Calculated properties

Within DFT-PBE, an atomically thin sheet of gallium(II) sulfide is found to have a calculated Eg^dir of 2.493 eV.

Within HSE06@PBE, Ga3AlN4 (space group Cm) is found to have a calculated Eg^dir of 3.490 eV. When Ga3AlN4 (alloy, P63mc) is measured, the band gap is 3.95 eV (film, 106 nm, 300 K, spectroscopic ellipsometry).

Sb6SeTe8 (space group Cm) was studied in HSE06@PBE (remark: doubtful: the gap is so narrow that the bands may be crossed or inverted), where its calculated Eg^dir equals 0.090 eV.

An atomically thin sheet of hafnium trisulfide was studied in HSEsol, where its calculated Eg^dir equals 1.902 eV.

macedonite (lead titanate) (+0.8% isotropic strain within the (001) plane) was studied in HSE03, where its calculated Eg^dir equals 3.083 eV.

Within DFT-PBEsol, Zn2InGaO5 (space group P63/mmc) is found to have a calculated Eg^dir of 1.211 eV. When it is measured, the band gap is 3.23 eV (powder, optical gap).

Within DFT (LDA), HfSnO4 (space group P-4m2) is found to have a calculated Eg^dir of 2.232 eV.

Within PBE0@PBE, InGaAlP3 (space group Cm) is found to have a calculated Eg^dir of 3.067 eV.

Ge3Si3N8 (space group P-6) (+1.5% biaxial strain in the (0001) plane) was studied in DFT-PBE, where its calculated Eg^dir equals 2.643 eV.

SnSi5C6 (space group P3m1) (+2.4% isotropic strain within the (0001) plane) was studied in PBE+D3, where its calculated Eg^dir equals 2.608 eV.

Within mBJ, NaYbSe2 (space group R-3m) (remark: 4f levels left out) is found to have a calculated Eg^dir of 3.881 eV.

PbGa2O4 (space group Cc) was studied in mBJ, where its calculated Eg^dir equals 4.819 eV.

Ga3AlO6 (space group Cm) (at a pressure of 4 GPa) was studied in DFT (LDA), where its calculated Eg^dir equals 2.595 eV. When Al0.5Ga1.5O3 (alloy, monoclinic beta, C2/m) is measured, the band gap is 5.15 eV (film, XPS energy loss onset).

Within DFT-PBE, NaLiTaNbO6 (space group R3) (+1.5% biaxial strain in the (11-20) plane) is found to have a calculated Eg^dir of 3.127 eV.

Within GW (G0W0 from PBE), tausonite (strontium titanate) (+0.75% isotropic strain within the (001) plane) is found to have a calculated Eg^dir of 3.626 eV. As measured, unstrained SrTiO3 (perovskite, Pm-3m) has a smallest direct gap of 3.75 eV (ellipsometry).

ZrTiN2O (space group Cm) (+1.6% [100] uniaxial strain, lateral dimensions fixed) was studied in DFT-PBE, where its calculated Eg^dir equals 1.537 eV.

Within DFT-PBEsol, Ga2S2Te (space group I41md) (-3.6% isotropic strain within the (001) plane) is found to have a calculated Eg^dir of 1.799 eV.

Within DFT-HSE06, cubic boron phosphide is found to have a calculated Eg^dir of 4.383 eV. Experimentally, BP (F-43m) has a smallest direct gap of 4.25 eV (film, photo- and electroreflectance).

SnSiO4 (space group Cmmm) was studied in GW (G0W0 from PBEsol), where its calculated Eg^dir equals 4.276 eV.

In2AlSbAs2 (space group I-4m2) was studied in DFT-r2SCAN, where its calculated Eg^dir equals 0.255 eV.

Within DFT (LDA), α-NaS (space group P-62m) (at 2 GPa) is found to have a calculated Eg^dir of 1.597 eV.

Within HSE06@PBE, a sheet of In2SeS is found to have a calculated Eg^dir of 2.695 eV.

Within GW (G0W0 from PBEsol), PbSi3C4 (space group P3m1) is found to have a calculated Eg^dir of 1.757 eV.

Within RPBE, a sheet of MoS2 (+2.4% biaxial strain in its plane) is found to have a calculated Eg^dir of 1.388 eV.